| formula | space group | case | method | remark | result | observed |
|---|---|---|---|---|---|---|
| FeSi-type RuGe | - | +2% axial strain in the [111] direction | evGW@r2SCAN | doubtful | computed band gap 0.29 eV | unstrained RuGe (B20 cubic, P213): band gap 0.15 eV (ceramic, electrical resistivity) |
| Nb6PtAl | Pm-3 | - | HSE06 hybrid DFT | - | formation energy -0.38 eV per atom | - |
| SrLi2PtPb | I4mm | - | MACE-MPA-0 (machine-learned potential) | - | shear modulus (Hill average) 16.90 GPa; Young's modulus (Hill average) 43.48 GPa; elastic constant C11 45.72 GPa; elastic constant C12 31.10 GPa; elastic constant C13 25.38 GPa; elastic constant C33 50.30 GPa | - |
| Cu2MnSiSe4 | I-42m | in the unit cell of Cu2CdSiSe4 | SCAN | - | net magnetic moment 0.62 μB per atom | - |
| ZrTiN2 | C2/m | - | HISS | - | computed band gap 0.00 eV | - |
| Ba4SrAu2S7O | Cm | under biaxial strain of -1.5% in the (100) plane | HSE06 hybrid DFT | without LO-TO splitting | highest zone-center phonon frequency 488 cm⁻¹ | - |
| WMoPt2 | P4/mmm | - | SOGGA | - | formation energy -0.25 eV per atom | - |
| CdTiSeO6 | P312 | - | DFT (PBEsol) | without LO-TO splitting | highest zone-center phonon frequency 679 cm⁻¹ | - |
| Ba2Ag3Ga | Pmm2 | - | MACE-MPA-0 (machine-learned potential) | - | formation energy -0.31 eV per atom | - |
| Li3Al | Fm-3m | - | MACE-MPA-0 (machine-learned potential) | - | lowest optical phonon at the zone centre (negative if imaginary) 231.4 cm⁻¹ | - |
| AsFCl2 | Cm | under 3 GPa | DD-RSH-CAM | - | computed smallest direct gap 5.420 eV | - |
| SrMgPdGe2 | I-4m2 | +4.5% [100]/[001] shear strain | PET-OMat-S (machine-learned potential) | - | lowest optical phonon at the zone centre (negative if imaginary) 85.02 cm⁻¹ | - |
| Ti3V3Mo2WCo3 | Imm2 | - | r2SCAN meta-GGA | - | formation energy -0.13 eV per atom | - |
| Y3AlAs4 | R3m | - | HSE06 hybrid DFT | - | computed smallest direct gap 1.908 eV | - |
| CsRbNiO2 | Cmcm | - | BEEF-vdW | - | volume 26.5 Å³ per atom | - |
| BiGa2Al3As6 | P3m1 | on the lattice of InGa2Al3As6 | HSE06 hybrid DFT | - | computed smallest direct gap 1.065 eV | - |